Calculated properties

compound & symmetry & case & method & remark & result & experimental value \\
\hline
ordered Sn$_{0.25}$Ge$_{0.75}$S & Pm, #6 & - & rev-vdW-DF2 & - & a-axis lattice constant 4.307 angstrom; lattice parameter b 3.765 angstrom; unit-cell edge length c 10.78 angstrom & - \\
Hg$_9$Zn$_9$PS$_{17}$ & P31m, #157 & - & r2SCAN & - & a-axis lattice constant 6.868 angstrom; unit-cell edge length c 19.91 angstrom & - \\
ZrSn$_3$Se$_8$ & P-3m1, #164 & substitutional P impurity at the Se site (next to 3 Sn), substituted fraction x = 1/24 & PBE+D3(BJ) & - & a-axis lattice constant 7.666 angstrom; unit-cell edge length c 5.871 angstrom; avg. dopant–NN distance (3 neighbors) 2.596 angstrom; change in cell volume per atom -1.353 % & - \\
YScSi$_2$O$_7$ & C2, #5 & - & PBEsol & - & a-axis lattice constant 6.689 angstrom; lattice parameter b 8.663 angstrom; unit-cell edge length c 4.690 angstrom & - \\
Ti$_2$PtNiSi$_2$ & Pmn2$_1$, #31 & - & r2SCAN & - & a-axis lattice constant 3.717 angstrom; lattice parameter b 6.240 angstrom; unit-cell edge length c 7.193 angstrom & - \\
TaVC$_2$ & R-3m, #166 & substitutional W impurity at the Ta site, substituted fraction x = 1/7 & PBEsol & - & a-axis lattice constant 3.045 angstrom; unit-cell edge length c 14.71 angstrom; avg. dopant–NN distance (6 neighbors) 2.172 angstrom; change in cell volume per atom -0.526 % & - \\
ordered W$_{0.5}$Mo$_{0.5}$SeTe & P-6m2, #187 & substitutional Sb impurity at the Se site, 12.5% Sb-doped & rev-vdW-DF2 & - & a-axis lattice constant 3.447 angstrom; unit-cell edge length c 13.32 angstrom; avg. dopant–NN distance (3 neighbors) 2.745 angstrom; change in cell volume per atom 0.033 % & - \\
H$_2$CdO$_2$ & - & two-dimensional (2D) nanosheet & r2SCAN & - & a-axis lattice constant 3.520 angstrom; separation of the outermost nuclei along the surface normal 4.139 angstrom & - \\
LaYP2O8 & I-4m2 & Ge substituting for P (site 1 of 2), 25% Ge & r2SCAN & - & a-axis lattice constant 7.121 angstrom; unit-cell edge length c 6.272 angstrom; avg. dopant–NN distance (4 neighbors) 1.749 angstrom; change in cell volume per atom 3.166 % & - \\
ordered Ge$_{0.375}$Si$_{0.625}$ & P3m1, #156 & substitutional B impurity at the Si site (site 3 of 5), substituted fraction x = 1/20 & PBEsol & - & a-axis lattice constant 3.853 angstrom; unit-cell edge length c 12.76 angstrom; avg. dopant–NN distance (4 neighbors) 2.125 angstrom; change in cell volume per atom -2.709 % & - \\
PdCd2Al & Pm & - & PBEsol & - & a-axis lattice constant 6.797 angstrom; lattice parameter b 3.153 angstrom; unit-cell edge length c 6.846 angstrom; density ρ 8.146 g/cm³; nearest-neighbor distance averaged over all atoms 2.653 angstrom; ∠(a, c) of the conventional cell 95.31 ° & - \\
NiS (nickel(II) sulfide) & P4$_2$/mmc, #131 & - & PBEsol & - & a-axis lattice constant 3.276 angstrom; unit-cell edge length c 5.694 angstrom & - \\
KCuMoN2 & P-4m2 & - & PBE & - & a-axis lattice constant 3.662 angstrom; unit-cell edge length c 6.282 angstrom; density ρ 4.467 g/cm³; nearest-neighbor distance averaged over all atoms 2.215 angstrom; average distance from K to its 6 nearest neighbors 2.965 angstrom & - \\
ordered CdSe$_{0.5}$Te$_{0.5}$ & P-4m2, #115 & substitutional P impurity at the Se site, substituted fraction x = 1/8 & PBE & - & a-axis lattice constant 4.511 angstrom; unit-cell edge length c 6.407 angstrom; avg. dopant–NN distance (4 neighbors) 2.533 angstrom; change in cell volume per atom -1.009 % & - \\
SnSiC2 & P3m1 & N substituting for C (next to 3 Si and 1 Sn), 1 in 16 & PBE & - & a-axis lattice constant 3.352 angstrom; unit-cell edge length c 10.99 angstrom; avg. dopant–NN distance (4 neighbors) 2.109 angstrom; change in cell volume per atom -0.052 % & - \\
TiSiC$_2$ & R3m, #160 & ε$_{biaxial}$ = -1%, strain plane (0001) in the ordered-cell basis & PBEsol & - & a-axis lattice constant 3.138 angstrom; unit-cell edge length c 16.07 angstrom & - \\
ordered Sn$_{0.5}$Ge$_{1.5}$SiN$_4$ & Pm, #6 & substitutional Ga impurity at the Si site (site 1 of 2), substituted fraction x = 1/4 & PBEsol & - & a-axis lattice constant 8.054 angstrom; lattice parameter b 3.098 angstrom; unit-cell edge length c 8.152 angstrom; avg. dopant–NN distance (4 neighbors) 1.900 angstrom; change in cell volume per atom 2.180 % & - \\
Pb$_3$CdSe$_4$ & R-3m, #166 & substitutional In impurity at the Pb site (site 1 of 2), substituted fraction x = 1/12 & PBEsol & - & a-axis lattice constant 4.226 angstrom; unit-cell edge length c 41.20 angstrom; avg. dopant–NN distance (6 neighbors) 2.937 angstrom; change in cell volume per atom -0.860 % & - \\
ordered InSe$_{0.5}$S$_{0.5}$ & - & two-dimensional (2D) nanosheet & PBEsol & - & a-axis lattice constant 3.910 angstrom; lattice parameter b 20.29 angstrom; nearest-neighbor distance averaged over all atoms 2.555 angstrom; separation of the outermost nuclei along the surface normal 5.423 angstrom; average distance from In to its 4 nearest neighbors 2.623 angstrom & - \\
Li$_2$Sn$_5$ & P4/mbm, #127 & substitutional Au impurity at the Li site, substituted fraction x = 1/8 & PBEsol & - & a-axis lattice constant 10.25 angstrom; unit-cell edge length c 3.087 angstrom; avg. dopant–NN distance (12 neighbors) 3.112 angstrom; change in cell volume per atom 0.866 % & - \\
LiZrSiP & P4/nmm & - & LDA & - & a-axis lattice constant 3.537 angstrom; unit-cell edge length c 9.594 angstrom & - \\
CdBiS$_2$Br & C2/m, #12 & - & r2SCAN & - & a-axis lattice constant 13.08 angstrom; lattice parameter b 4.032 angstrom; unit-cell edge length c 9.653 angstrom & a = 12.977 Å (293.15 K, X-ray diffraction, on the paper's own axes) \\
CoNi$_2$Al$_3$ & P-3m1, #164 & substitutional Ga impurity at the Co site, substituted fraction x = 1/6 & PBEsol & - & a-axis lattice constant 4.056 angstrom; unit-cell edge length c 4.971 angstrom; avg. dopant–NN distance (8 neighbors) 2.598 angstrom; change in cell volume per atom 1.813 % & - \\
BeTe (beryllium telluride) & F-43m, #216 & - & r2SCAN & - & a-axis lattice constant 5.662 angstrom & a = 5.626 Å (sphalerite, 298 K) \\
ordered Al$_{0.25}$Ga$_{0.75}$Se$_{0.25}$S$_{0.75}$ & P3m1, #156 & - & PBE+D3(BJ) & - & a-axis lattice constant 3.635 angstrom; unit-cell edge length c 15.71 angstrom; density ρ 3.798 g/cm³; nearest-neighbor distance averaged over all atoms 2.377 angstrom; average distance from Al to its 4 nearest neighbors 2.374 angstrom & - \\
Ta$_2$NbCN$_2$ & Amm2, #38 & - & PBE & - & a-axis lattice constant 2.926 angstrom; lattice parameter b 9.225 angstrom; unit-cell edge length c 5.224 angstrom; density ρ 11.65 g/cm³; nearest-neighbor distance averaged over all atoms 2.108 angstrom; shortest interatomic distance 2.063 angstrom & - \\
LiOH (lithium hydroxide) & P4/nmm, #129 & substitutional Pb impurity at the Li site, -1% biaxial strain in the (001) plane, 1/8 doping & PBE+D3(BJ) & - & a-axis lattice constant 3.471 angstrom; unit-cell edge length c 4.373 angstrom; avg. dopant–NN distance (4 neighbors) 2.336 angstrom; change in cell volume per atom 6.481 % & - \\
Cd$_2$YBiO$_4$Br$_2$ & Pm, #6 & - & PBEsol & - & a-axis lattice constant 6.579 angstrom; lattice parameter b 4.180 angstrom; unit-cell edge length c 7.651 angstrom; ∠(a, c) of the conventional cell 91.81 ° & - \\
TaWS$_4$ & P-3m1, #164 & substitutional N impurity at the S site (site 4 of 4), substituted fraction x = 1/24 & r2SCAN+D3(BJ) & - & a-axis lattice constant 3.234 angstrom; unit-cell edge length c 24.64 angstrom; avg. dopant–NN distance (3 neighbors) 2.023 angstrom; change in cell volume per atom -0.574 % & - \\
CaFe$_2$P$_2$ & - & (101) surface slab, ca. 7 Å thick & PBE & doubtful & a-axis lattice constant 3.829 angstrom; lattice parameter b 10.64 angstrom; nearest-neighbor distance averaged over all atoms 2.324 angstrom; separation of the outermost nuclei along the surface normal 6.136 angstrom & - \\
SnSSe & P3m1, #156 & - & PBE+D3(BJ) & - & a-axis lattice constant 3.754 angstrom; unit-cell edge length c 17.87 angstrom & - \\
CoAl (cobalt aluminide) & P4/mmm, #123 & (001) biaxial strain, ε$_∥$ = -0.5% & PBE & - & a-axis lattice constant 2.837 angstrom; unit-cell edge length c 2.864 angstrom & - \\